{"formula": "Nb2CoPt5", "sg": "Amm2", "xc": "r²SCAN", "net magnetization [μB per atom]": 0.00}
{"formula": "Y2V4Fe3C3", "sg": "C2/c", "xc": "r²SCAN", "net magnetization [μB per atom]": 0.40}
{"formula": "MoCr2Ge", "sg": "P42/mmc", "xc": "r²SCAN", "net magnetization [μB per atom]": 0.00}
{"formula": "VRu2Ir", "sg": "P1", "xc": "r²SCAN", "net magnetization [μB per atom]": 0.00}
{"formula": "Rb2BiCu3F12", "sg": "C2/m", "xc": "r²SCAN+U", "net magnetization [μB per atom]": 0.00}
{"formula": "Fe3InSnS2", "sg": "R-3m", "xc": "r²SCAN", "net magnetization [μB per atom]": 1.00}
{"formula": "Ce3PuN6", "sg": "P-1", "xc": "r²SCAN", "net magnetization [μB per atom]": 0.20}
{"formula": "Tl2Cu2PaS4", "sg": "C2/m", "xc": "r²SCAN", "net magnetization [μB per atom]": 0.11}
{"formula": "Cu2V2O7", "sg": "C2/c", "xc": "r²SCAN", "net magnetization [μB per atom]": 0.00}
{"formula": "Y2AgGa", "sg": "Amm2", "xc": "r²SCAN", "net magnetization [μB per atom]": 0.09}
{"formula": "La6MgCu", "sg": "I4/mmm", "xc": "r²SCAN", "net magnetization [μB per atom]": 0.00}
{"formula": "hexagonal MnPtGa", "sg": "P63/mmc", "xc": "r²SCAN", "net magnetization [μB per atom]": 1.36, "observed": "saturation moment per atom 1.05 μB (Ni2In type, powder, magnetometry)"}
{"formula": "C10H14CoN8O2", "sg": "P-1", "xc": "r²SCAN+rVV10", "net magnetization [μB per atom]": 0.00}
{"formula": "V6ZnGa", "sg": "Amm2", "xc": "r²SCAN", "net magnetization [μB per atom]": 0.00}
{"formula": "Zr2Ni5Rh", "sg": "Pbam", "xc": "r²SCAN", "net magnetization [μB per atom]": 0.04}
{"formula": "MgInMoO4", "sg": "Imma", "xc": "r²SCAN+U", "net magnetization [μB per atom]": 0.00}